First-principles data

With PET-OMat-S (machine-learned potential), we obtain for BeZnS2 (Pmn21) a formation energy of -0.92 eV per atom. Experimentally, Mn3Pt (Pm-3m) has an ordered moment of 3 μB (for Mn, give or take 0.3, at 77 K, by neutron diffraction, on a powder). Calculations on Mn3Pt (No. 221) with optB88-vdW yield a DOS near E_F (about ±0.4 eV) of 1.353 states/eV per atom, a DOS spin polarization near E_F of 9.19 % and a maximum local spin moment of 0.520 μ_B. Calculations on PtNi6AgAl8 (No. 65) with HSE12s yield a DOS near E_F (about ±0.4 eV) of 0.280 states/eV per atom. In experiments on undoped AgBi3S5 (C2/m), the band gap is 0.6 eV (polycrystal, 295 K, diffuse reflectance absorption edge). Calculations on Sb substituting for Bi (site 1 of 3) in AgBi3S5 (C2/m) (1 in 18) with DFT-HSE06 yield a theoretical maximum bandgap in the neighbourhood of the Fermi energy of 1.163 eV and a theoretical occupied-unoccupied gap of 1.163 eV. With r2SCAN+SOC, we obtain for the (001) surface of La8Al2Ge (C2/m) (6.7 Å film) an electron work function of 3.05 eV. Calculations on the BaCa2Br6(11-20) surface (No. 162) (film 14.7 angstroms in thickness) with DFT-HSE06 yield an average nearest-neighbour interatomic distance of 2.897 Å, a vertical distance between the film's topmost and bottommost nuclei of 13.78 Å and a shortest interatomic distance d_min of 2.800 Å. With DFT-PBEsol, we obtain for Pd3AuSn (No. 15) an incompressibility of 173 GPa. When undoped CuGaTe2 (chalcopyrite, I-42d) is measured, the band gap is 1.23 eV. With AM05, we obtain for substitutional Sb on the Ga site in chalcopyrite copper gallium telluride (No. 122) (on 1 of 10 sublattice sites) a theoretical maximum bandgap in the neighbourhood of the Fermi energy of 0.434 eV and a theoretical occupied-unoccupied gap of 0.434 eV. With DFT-HSE06, we obtain for a (100) film of MgYAl4 (about 9 Å thick ({11-20} on the underlying hexagonal axes), with Zn for the outermost Mg) an electron work function of 4.08 eV. With DFT-HSE06, we obtain for the Zr2GaC(11-20) surface (No. 160) (film 8.2 angstroms in thickness) a theoretical E_g of 0.00 eV. Calculations on substitutional Ti on the Ga site in InGaAsSb (No. 156) (on 1 of 9 sublattice sites) with SevenNet-l3i5 (machine-learned potential) yield an energy of substitution of 0.25 eV. With PET-MAD-S 1.6 (machine-learned potential), we obtain for Y2Au2ZnHg2 (No. 8) a mean atomic volume of 21.7 Å³ per atom. In experiments on WTe2 (1T' monolayer, Pmn21), the band gap is 0.06 eV (monolayer, film, doped, ARPES). Calculations on 2H-tungsten ditelluride with DFT (LDA) yield a theoretical maximum bandgap in the neighbourhood of the Fermi energy of 0.858 eV and a theoretical occupied-unoccupied gap of 0.858 eV. Calculations on a neutral Pd-on-Si antisite (next to 4 Ni, 4 Pd and 1 Pt) in PtPdNi2Si2 (P4mm) (24-atom cell) with DFT-HSE06 yield a DOS near E_F (about ±0.4 eV) of 0.352 states/eV per atom. With DFT-PBEsol, we obtain for RuCu3Ni5 (No. 44) an incompressibility of 213 GPa. With PET-OMat-S (machine-learned potential), we obtain for a neutral Te-on-S antisite (site 3 of 3) in Mo2V2S3Te5 (P3m1) (36-atom cell, from the pure elements) (remark: doubtful: it includes the strain energy of another functional's geometry) an E_f of 0.58 eV.